DFT results

- Al1 Ca8 Ga15 O32 [Pm]: HSE calculated band gap with spin-orbit coupling 5.19 eV
- Cs1 Cu6 O8 [Pmmm]: r²SCAN density 4.79 g/cm³, energy above competing phases 26 meV/atom, cohesive energy 3.91 eV/atom, states at Fermi level 0.22 per eV per atom
- Gd2Ti2O7 pyrochlore: r²SCAN formation energy -3.59 eV per atom; vs experiment: formation enthalpy = -3823 kJ/mol (high-temperature oxide melt solution calorimetry)
- Sr3Cr4P4 [I4/mmm]: r2SCAN+rVV10 largest atomic moment 2.81 μB, magnetisation 0.00 T, size of the spin polarisation at Fermi level 0.00 %, lead of parallel spins over the best other order -213 meV per magnetic atom
- Cu1 Mg1 O10 Se2 Te2 [P-1]: r2SCAN+U+rVV10 largest atomic moment 0.69 μB, magnetisation 0.00 T, lead of parallel spins over the best other order -2 meV per magnetic atom
- Ga8 Gd16 O35 [P1]: HSE calculated band gap 3.33 eV
- La2NiN [Cmcm]: r²SCAN density 7.11 g/cm³, energy above competing phases 6 meV/atom, cohesive energy 5.21 eV/atom, states at Fermi level 0.50 per eV per atom
- Hg1 Na2 Te1 [Fm-3m], neutral vacancy on the Te sublattice, Te-rich: r2SCAN+rVV10 formation energy 3.16 eV
- Cs2 Hf1 O3 [Cmce]: HSE formation energy -2.45 eV per atom
- Cu3Nb4O14 [P21/c]: r²SCAN formation energy -2.07 eV per atom
- W2IrN [P-6m2]: r²SCAN formation energy -0.35 eV per atom
- Ba8O7(O2) [I4/mmm]: HSE calculated band gap 3.54 eV
- Cu1 Hg2 Pd2 [I4/mmm], (001) surface plane: r²SCAN surface energy 0.37 J/m²
- TiW3N6 [P63/mcm]: r²SCAN shear modulus 141 GPa, Young's modulus 353 GPa
- Sc2GeTe [P4/nmm]: r²SCAN bulk modulus 62 GPa
- TlAsO4 [Cmcm]: r2SCAN+rVV10 bulk modulus 59 GPa
- (As4S5)(S8)3 [P1], P on S's site: the study of a defect (r2SCAN+rVV10, against HSE06's band edges) defect's formation energy in mid-gap, under the growth that favours it 1.69 eV
- C2 Hf2 Sn2 Ti1 [R-3m]: r²SCAN bulk modulus 135 GPa
- Al1 Ca1 Nd1 O4 [P4/nmm]: HSE (remark: 4f levels left out) calculated band gap 4.46 eV
- Ir18 Ta1 Ti17 [P4/mmm]: r²SCAN volume 14.9 Å³ per atom
- As3 Cs2 Sb3 Te1 [P-1]: r2SCAN+rVV10 shear modulus 4 GPa, Young's modulus 10 GPa
- Fe [Im-3m], no spin: r²SCAN volume 10.2 Å³ per atom; vs experiment: Fe (Im-3m): volume = 11.77 Å³/atom (300 K, diffraction)
- Al1 In1 O6 W1 [P321]: r²SCAN electronic permittivity by r2SCAN 4.70
- Mg2 Pt9 W1 [P4/mmm]: r²SCAN formation energy -0.53 eV per atom